First-principles data

At the DFT-r2SCAN level, Ni2MnIn in Fm-3m shows a magnetic moment of 1.22 μB/atom. In experiments on it, the saturation moment per atom is 1.1 μB (powder, ground-state spontaneous magnetisation).

At the DFT (LDA) level, magnesium aluminate (MgAl2O4) in Imma shows a volume of 9.1 Å³/atom. Experimentally, MgAl2O4 (Fd-3m) has a volume of 9.45 Å³/atom (diffraction).

According to PBE+D3, Bi4O3S3 in C2 has an electron effective mass of 0.25 m_e.

At the rev-vdW-DF2 level, TiTaSi2 in Pmc21 shows a computed band gap of 0.00 eV.

At the DFT-r2SCAN level, CaCoCr3O8 in R-3m shows a largest spin moment on one atom of 2.430 μB.

According to WC, hexagonal gadolinia in P-3m1 (biaxial ε∥ = +2%, (0001) plane) has a largest spin moment on one atom of 7.007 μB.

At the DFT-PBEsol level, Pb2GeSTe2 in P3m1 shows a computed band gap of 0.47 eV.

According to DFT-PBEsol, SnSSe in Cc (-0.8% uniaxial strain along [010]) has a volume of 28.8 Å³/atom.

At the DFT (LDA) level, Ru2AsS in Pmm2 shows a volume of 14.6 Å³/atom.

At the DFT (LDA) level, CoNiCu in P3m1 (-1.5% biaxial strain in the (10-10) plane) shows a magnetic moment of 0.64 μB/atom.

At the PET-MAD-S 1.6 (machine-learned potential) level, Sc2AlBiO6 in R3 (+2% biaxial strain in the (0001) plane) shows a volume of 11.8 Å³/atom.

At the DFT-PBE level, RuNb3CN2 in I4mm (at p = 2 GPa) shows a density of states within about 0.2 eV of the Fermi level of 0.589 states/eV per atom.

According to SevenNet-l3i5 (machine-learned potential), NbBiPb2O6 in P4/mmm (remark: without LO-TO splitting) has a highest zone-center phonon of 638 cm-1.

At the DFT-PBEsol level, W2Mo2Ru3Rh in Pm shows a formation energy of 0.03 eV/atom.

According to DFT-PBE, aluminum oxide (Al2O3) in Pna21 (under +3% shear between [001] and [010]) has an electron effective mass of 0.37 m_e.

At the DFT-PBEsol level, SnSi2Ge3 in Imm2 (+1.2% biaxial strain in the (001) plane) shows a longest distance from Sn to its first shell of neighbours of 2.652 Å and a strain normal to the (001) plane of -0.974 %.